First-principles data

As measured, NiSb (P63/mmc) at ambient pressure has a volume of 17.28 Å³/atom (diffraction). PET-OMat-S (machine-learned potential) gives breithauptite (NiSb) in P63/mmc (at 20 GPa) a V/N of 15.4 Å^3/atom.

When TiC (Fm-3m) is measured, the volume is 10.13 Å³/atom (diffraction). vdW-DF-C09 gives rock-salt TiC in Fm-3m a V/N of 10.0 Å^3/atom.

In the lab, CuInO2 (R-3m) shows a volume of 13.60 Å³/atom (diffraction). DFT-PBEsol predicts that 2H-CuInO2 in P63/mmc has a V/N of 13.5 Å^3/atom.

DFT-PBEsol gives HfTiC₂ (hafnium titanium carbide) in P4/mmm, no. 123 a V/N of 11.2 Å^3/atom.

DFT (LDA) predicts that gamma TiAl (uniaxial strain ε = +2% along [110]) has a V/N of 15.5 Å^3/atom.

DFT-PBE gives Cu2ICl in P-4m2 a V/N of 24.1 Å^3/atom.

Experiment gives Ag (Fm-3m) a volume of 17.05 Å³/atom (293 K, diffraction). DFT (LDA) gives fcc Ag a V/N of 16.0 Å^3/atom.

PBE+D3 predicts that Rb₄I₃Cl in Pm3̄m, no. 221 has a V/N of 49.0 Å^3/atom.

In experiments on unstrained Mg3Sb2 (P-3m1), the volume is 26.18 Å³/atom (diffraction). rSCAN predicts that alpha-Mg₃Sb₂ (uniaxial strain ε = +2% along [112̄0]) has a V/N of 26.4 Å^3/atom.

As measured, ZrO2 (P21/c) has a volume of 11.70 Å³/atom (diffraction). vdW-DF-cx predicts that anatase-type ZrO₂ in I4₁/amd, no. 141 has a V/N of 14.3 Å^3/atom.

DFT (LDA) predicts that B2 CoAl in Pm3̄m, no. 221 (under an applied pressure of 12 GPa) has a V/N of 10.3 Å^3/atom.

In the lab, V3Sn (Pm-3n) shows a volume of 15.23 Å³/atom (diffraction). DFT (r2SCAN) predicts that A15 V3Sn in Pm-3n has a V/N of 15.0 Å^3/atom.

As measured, TiH2 (I4/mmm) has a volume of 7.25 Å³/atom (diffraction). RPBE predicts that ε-TiH₂ in I4/mmm, no. 139 has a V/N of 7.3 Å^3/atom.

In the lab, Li (Im-3m) shows a volume of 21.61 Å³/atom (293 K, diffraction). DFT (r2SCAN) predicts that bcc Li (body-centred cubic before optimization) has a V/N of 21.0 Å^3/atom.

In experiments on YNi2Si2 (I4/mmm), the volume is 14.97 Å³/atom (diffraction). PET-OMAD-S (machine-learned potential) gives YNi₂Si₂ (yttrium nickel silicide) in I4/mmm, no. 139 a V/N of 14.6 Å^3/atom.

Measurements on ZnTe (F-43m) find a volume of 28.22 Å³/atom (diffraction). SevenNet-l3i5 (machine-learned potential) predicts that ZnTe (zinc telluride) in F4̄3m, no. 216 has a V/N of 29.6 Å^3/atom.